DFT results

DFT-r2SCAN gives ZrNiRhGa in I-4m2 a V/N of 15 Å^3/atom. DFT-r2SCAN gives intermetallic RhCuAl2 in P4/mmm, No. 123 a V/N of 13 Å^3/atom. DFT-r2SCAN predicts that intermetallic HfNiCu in I4mm, No. 107 has a V/N of 14 Å^3/atom. In the lab, C6H12O4·H2O (C2) shows a volume of 7.92 Å³/atom (296 K, diffraction). r2SCAN+rVV10 predicts that C6H12O4·H2O in C2, No. 5 has a V/N of 7 Å^3/atom. DFT-r2SCAN predicts that thallium chromium vanadium selenide (Tl2CrV2Se6) in C2/m, No. 12 has a V/N of 24 Å^3/atom. r2SCAN+U predicts that lithium thallium molybdenum fluoride (Li2Tl3MoF9) in P-3m1, No. 164 has a V/N of 15 Å^3/atom. DFT-r2SCAN predicts that magnesium cobalt rhodium boride (Mg2CoRh5B2) in P4/mbm, No. 127 has a V/N of 13 Å^3/atom. DFT-r2SCAN predicts that yttrium platinum germanide (YPtGe) in P-6m2, No. 187 has a V/N of 20 Å^3/atom. DFT-r2SCAN gives La2Pd9Bi in P4/mmm a V/N of 18 Å^3/atom. DFT-r2SCAN predicts that LiMnNpS4 in C2/c has a V/N of 22 Å^3/atom. r2SCAN+rVV10 predicts that potassium lanthanum scandium telluride (K3La2ScTe6) in C2/m, No. 12 has a V/N of 36 Å^3/atom. DFT-r2SCAN gives sodium tantalum sulfide (NaTaS3) in C2/c, No. 15 a V/N of 23 Å^3/atom. DFT-r2SCAN gives gold silicide (Au3Si) in Pmmn, No. 59 a V/N of 18 Å^3/atom. DFT-r2SCAN gives intermetallic Pd2CuBi in Fm-3m, No. 225 a V/N of 17 Å^3/atom. DFT-r2SCAN gives intermetallic FeCo3 in Pm-3m, No. 221 a V/N of 11 Å^3/atom. DFT-r2SCAN gives Y6TeO12 in R-3, No. 148 a V/N of 14 Å^3/atom.